First-principles data

With DFT (PBEsol), we obtain for CdIn2PbAs4 (I-42m) a volume of 28.8 Å³ per atom.

With r2SCAN meta-GGA, we obtain for FeRu$_{3}$Ga$_{12}$ (Amm2) ((001) biaxial strain, ε = +3.6%) a volume of 17.9 Å³ per atom.

Calculations on MgHgZnTe$_{3}$ (Imm2) with r2SCAN meta-GGA yield a volume of 32.5 Å³ per atom.

Calculations on PtPdNi4 (F-43m) with r2SCAN meta-GGA yield a volume of 12.1 Å³ per atom.

With r2SCAN meta-GGA, we obtain for ZnTeO$_{4}$ (P2/c) ((010) biaxial strain, ε = +3.6%) a volume of 11.6 Å³ per atom.

With SevenNet-l3i5+D3(BJ) (machine-learned potential), we obtain for LaY$_{3}$O$_{4}$F$_{4}$ (I4mm) a volume of 14.2 Å³ per atom.

Calculations on Ga3AlP4 (Amm2) with r2SCAN meta-GGA yield a volume of 20.3 Å³ per atom.

With rev-vdW-DF2, we obtain for r-BN (R3m) (at 3 GPa) a volume of 8.3 Å³ per atom. Experimentally, BN (F-43m) at ambient pressure has a volume of 5.91 Å³/atom (diffraction).

Calculations on V3Cr2W7 (Immm) (+3.6% biaxial strain in the (100) plane) with r2SCAN meta-GGA yield a volume of 15.0 Å³ per atom.

Calculations on TiZrB$_{2}$ (Amm2) with OFR2 yield a volume of 12.0 Å³ per atom.

Calculations on MgV$_{2}$O$_{6}$ (C2/m) with r2SCAN meta-GGA yield a volume of 13.0 Å³ per atom. Experimentally, it has a volume of 11.28 Å³/atom (diffraction).

With HSE06 hybrid DFT, we obtain for LiICl (P1) a volume of 32.2 Å³ per atom.

With PET-OMat-S (machine-learned potential), we obtain for inverse Heusler Mn$_{2}$RuSn a volume of 15.4 Å³ per atom.

Calculations on ScAlN$_{2}$ (P4/mmm) ((001) biaxial strain, ε = -1.2%) with SCAN yield a volume of 9.9 Å³ per atom.

Calculations on Au$_{3}$Al (Imm2) with PET-OMat-S (machine-learned potential) (remark: doubtful: it relaxed to a cell whose proportions differ from the given one's by over 8%) yield a volume of 17.5 Å³ per atom.

With HSE06 hybrid DFT, we obtain for ReB2-type RuB$_{2}$ (P6$_{3}$/mmc) (under uniaxial strain of +1% in the [0001] direction) a volume of 8.8 Å³ per atom. In the lab, unstrained RuB2 (Pmmn) shows a volume of 8.97 Å³/atom (diffraction).